Calculated properties

Compound & Symmetry & Case & experimental value & Functional & Volume [Å³/atom] \\
\hline
Al2 Ge4 O11 & P-1, No. 2 & -1% uniaxial deformation along [010] & - & rev-vdW-DF2 & 13.8 \\
YScGa2O6 & P21/c & -2% biaxial strain in the (001) plane & - & SevenNet-0 (machine-learned potential) & 12.0 \\
lanthanum copper oxyselenide & P4/nmm, No. 129 & - & volume 18.19 Å³/atom (diffraction) & GGA-PBEsol & 17.4 \\
4H-SiC & P63mc & +2% uniaxial strain along [0001] & unstrained SiC (R3m): volume 10.36 Å³/atom (diffraction) & GFN1-xTB (tight binding) & 11.5 \\
GeSi3 & P-4m2 & - & - & r²SCAN & 20.7 \\
O4 Ti1 W1 & Cmmm, No. 65 & -1.5% isotropic strain within the (001) plane & - & GGA-PBE & 10.9 \\
Cd1 Pb3 Se4 & R-3m, No. 166 & - & - & GGA-PBEsol & 26.8 \\
CsCl-type ZrRu & - & under 4 GPa pressure & ZrRu (Pm-3m) at ambient pressure: volume 17.16 Å³/atom (diffraction) & GGA-PBE & 17.2 \\
Hf1 S8 V1 W2 & Pmm2, No. 25 & - & - & PBE+D3(BJ) & 18.0 \\
Si2CGe & P-4m2 & +1% biaxial strain in the (001) plane & - & GFN1-xTB (tight binding) & 16.5 \\
Ta1 Zn2 & Fd-3m, No. 227 & - & - & WC & 14.3 \\
TiSTe & P3m1 & - & - & rVV10 & 23.9 \\